Computed values

| crystal | space group | system | method | result | measured |
|---|---|---|---|---|---|
| calciotantite (CaTa₄O₁₁) | - | geometry optimized with r2SCAN | TASK | theoretical band gap 4.65 eV | band gap = 4.5 eV (optical transmission) |
| B2 RuGa | Pm-3m | - | r²SCAN+rVV10 | formation energy -0.34 eV per atom | formation enthalpy = -70.8 kJ/mol, or -0.3669 eV/atom (powder, high-temperature direct synthesis calorimetry) |
| rock-salt NaCl | Fm-3m | - | HSE06 | Debye temperature 312 K | Debye temperature = 281 K (298 K, calorimetric, room temperature fit) |
| 1T-CrTe2 | P-3m1 | - | optB86b-vdW | formation energy -0.17 eV per atom | - |
| α-sodium aluminum hexafluoride | - | - | r²SCAN | electronic permittivity 1.84 | - |
| hexagonal ReB2 | P63/mmc | - | HSE06+D3 | bulk modulus 388 GPa | bulk modulus = 383 GPa (hexagonal ReB2 type, 295 K, resonant ultrasound spectroscopy) |
| NaSi3BO8 | P-1 | - | r²SCANh | theoretical least direct gap 7.07 eV | - |
| orthorhombic chromium(III) oxide chloride (CrOCl) | Pmmn, orthorhombic | - | r²SCANh | elastic constant C33 14.9 GPa; elastic constant C44 5.6 GPa; elastic constant C66 62.5 GPa | - |
| orthorhombic lead tetraborate (PbB₄O₇) | Pmn2₁, orthorhombic | - | MS2 | formation energy -2.28 eV per atom | formation enthalpy = -2858 kJ/mol (298 K) |
| Nb5Si3 | I4/mcm | - | LDA | volume 15.6 Å³ per atom | volume = 15.91 Å³/atom (diffraction) |
| Pd2HfIn | Fm-3m | - | rVV10 | lattice constant a 6.637 Å | a = 6.53 Å (L2_1 Heusler, polycrystal, powder XRD) |
| SrCu2O2 | I41/amd | - | r²SCAN+D3 | lattice constant a 5.406 Å; lattice constant c 9.793 Å | a = 5.469, c = 9.826 Å (powder) |
| cubic rubidium calcium trifluoride (RbCaF₃) | Pm3̄m, cubic | - | vdW-DF2 | bulk modulus 51 GPa | bulk modulus = 50.33 GPa (cubic perovskite, 298 K, adiabatic, from single-crystal elastic constants, ultrasonic pulse) |
| orthorhombic osmium diantimonide (OsSb₂) | Pnnm, orthorhombic | geometry optimized with r2SCAN | r²SCAN with spin-orbit coupling | theoretical band gap 0.57 eV | band gap = 0.2 eV |
| orthorhombic K₂AgVS₄ | Fddd, orthorhombic | - | HSE06+D3 | theoretical least direct gap 2.44 eV | - |
| m-hafnium(IV) oxide | - | - | r²SCAN | formation energy -3.87 eV per atom | formation enthalpy = -1144.7 kJ/mol (monoclinic, 298 K) |
| orthorhombic EuZnGeS₄ | Fddd, orthorhombic | - | HSEsol | formation energy -1.10 eV per atom | - |
| half-Heusler HfNiSn | F-43m | - | PBE+D3 | volume 18.6 Å³ per atom | volume = 18.77 Å³/atom (diffraction) |
| Y3Fe5O12 | Ia-3d | - | HSEsol | isotropic shear modulus 81.4 GPa; isotropic Young's modulus 212 GPa; isotropic Poisson's ratio 0.300; elastic constant C11 287 GPa; elastic constant C12 120 GPa; elastic constant C13 120 GPa | shear modulus = 78.33 GPa (garnet, cubic, 293 K, Hill average of single-crystal constants, ultrasonic pulse), Young's modulus = 200.6 GPa (garnet, 298 K, Hill average of single-crystal stiffnesses), Poisson's ratio = 0.294 (garnet, cubic, 293 K, Hill average of single-crystal constants, ultrasonic pulse), C11 = 269 GPa (garnet, single crystal, 298 K), C12 = 110.6 GPa (garnet, 298 K) |
| monoclinic germanium monophosphide | - | - | revPBE+D3 | volume 18.9 Å³ per atom | volume = 20.75 Å³/atom (90 K, diffraction) |
| tetragonal La₅Si₃ | I4/mcm, tetragonal | - | optB86b-vdW | net magnetic moment 0.00 μB per atom | - |
| hexagonal yttrium manganate (YMnO₃) | P6₃cm, hexagonal | - | PBE+D3 | volume 12.3 Å³ per atom | volume = 12.41 Å³/atom (293 K, diffraction) |
| defect chalcopyrite ZnGa2Se4 | I-4 | on the r2SCAN structure | LC-ωPBE | theoretical least direct gap 7.05 eV | band gap = 2.2 eV (defect chalcopyrite, 298 K, approximate) |
| α-stannous selenide | Pnma, orthorhombic | - | HSEsol | theoretical least direct gap 1.11 eV | smallest direct gap = 1.2 eV (orthorhombic, 300 K) |